CdGa2HfO6 [No. 164] by DFT-PBEsol -> volume 11.7 Å³ per atom
Ca4Mg2As2BiSb [No. 8] by DFT-HSE06 -> volume 28.5 Å³ per atom
Pt4AgPdGe2 [No. 8] by DFT-r2SCAN -> volume 15.6 Å³ per atom
SnGeSeTe [No. 160] by MACE-MPA-0 (machine-learned potential) -> volume 28.6 Å³ per atom
Y5Ir2 [No. 15] by DFT-PBEsol -> volume 25.4 Å³ per atom
ZrNiSi2 [No. 63] by DFT-r2SCAN -> volume 14.5 Å³ per atom
Hf4Ni7PdSn4 [P-43m] by DFT-PBEsol -> volume 15.2 Å³ per atom
Fe6Co2N [No. 139] by DFT-PBEsol -> volume 10.4 Å³ per atom
W2Mo3S9Se [No. 8] by PET-OMat-S+D3(BJ) (machine-learned potential) -> volume 17.7 Å³ per atom
Ir3SeSTe4 [No. 8] by DFT-PBEsol -> volume 21.5 Å³ per atom
bromargyrite (silver monobromide) by PET-MAD-S 1.6 (machine-learned potential) -> volume 24.3 Å³ per atom [lab value: volume = 24.07 Å³/atom (diffraction)]
Cd5STe3Se [Pm] by DFT-PBEsol -> volume 31.0 Å³ per atom
BaScAuTe3 [P21/m] by DFT-PBEsol -> volume 29.6 Å³ per atom
TaV5Si2 [No. 115] by MS1 -> volume 13.5 Å³ per atom
VRe2O8 [No. 164] by rev-vdW-DF2 (remark: doubtful) -> volume 15.2 Å³ per atom
HgGa2Se2 [C2/m] by DFT-r2SCAN -> volume 27.7 Å³ per atom
Ca3W2N6 [No. 139] by DFT-PBEsol -> volume 13.3 Å³ per atom
Zn4SSe2Te [No. 38] by DFT-r2SCAN -> volume 23.3 Å³ per atom
MgNb2C [No. 8] by vdW-DF3-opt2 -> volume 15.9 Å³ per atom
V2Bi [No. 139] by DFT-PBEsol -> volume 18.0 Å³ per atom
PtAgCu2 [No. 166] by EAM (force field) -> volume 13.8 Å³ per atom
RaNa2SiS4 [I-42m] by DFT-PBEsol -> volume 24.7 Å³ per atom
MgLaCdIn [No. 216] by DFT-r2SCAN -> volume 26.1 Å³ per atom
B5P2AsSb2 [P1] by PET-MAD-S 1.6 (machine-learned potential) -> volume 14.3 Å³ per atom